{"compound": "Ge2COS", "space_group": "Cc", "system": "+0.75% (001) biaxial strain", "method": "DFT (PBE)", "electron effective mass [m₀]": 0.37}
{"compound": "TiC", "space_group": "P63/mmc", "experiment": "TiC (Fm-3m): formation enthalpy = -184.6 kJ/mol (298 K)", "method": "DFT (PBE)", "remark": "doubtful: it includes the strain energy of another functional's geometry", "E_form [eV per atom]": -0.31}
{"compound": "rhombohedral barium titanate", "space_group": "R3m", "system": "+1.5% (0001) biaxial strain", "experiment": "unstrained BaTiO3 (tetragonal perovskite): band gap = 3.2 eV (approximate value)", "method": "PBE0", "theoretical band gap [eV]": 4.61}
{"compound": "AlTaS4", "space_group": "Cmmm", "method": "DFT (PBEsol)", "V/N [Å3/atom]": 19.4}
{"compound": "potassium lutetium sulfide", "space_group": "R-3m", "system": "at 2 GPa", "experiment": "KLuS2 (R-3m) at ambient pressure: volume = 24.61 Å³/atom (301 K, diffraction)", "method": "DFT (PBE)", "V/N [Å3/atom]": 24.2}
{"compound": "ZrTaWC3", "space_group": "P-3m1", "system": "-2.4% uniaxial strain along [1-100]", "method": "DFT (PBE)", "DOS near EF (about ±0.4 eV) [states/eV per atom]": 0.318}
{"compound": "IrPtSi2", "space_group": "Pmn21", "system": "-1.5% uniaxial strain along [010]", "method": "PET-OMat-S (machine-learned potential)", "V/N [Å3/atom]": 14.8}
{"compound": "VSSe", "space_group": "P3m1", "system": "-0.8% (0001) biaxial strain", "method": "PBE+D3(BJ)", "remark": "doubtful", "total magnetic moment per atom [μB per atom]": 0.12}
{"compound": "Ge2ZrSnO6", "space_group": "P4/mmm", "method": "MACE-MPA-0 (machine-learned potential)", "remark": "without LO-TO splitting", "top zone-centre optical mode [cm⁻¹]": 839}
{"compound": "Ni2Cu3Al3", "space_group": "C2/m", "method": "r2SCAN meta-GGA", "V/N [Å3/atom]": 12.2}
{"compound": "Ga7AlP3As5", "space_group": "Pm", "system": "+1% (001) biaxial strain", "method": "HSE06@PBE", "theoretical minimum direct band gap [eV]": 1.650}
{"compound": "ordered Mg0.75Zn0.25O", "space_group": "P4/mmm", "method": "LDA (VWN)", "theoretical band gap [eV]": 2.62}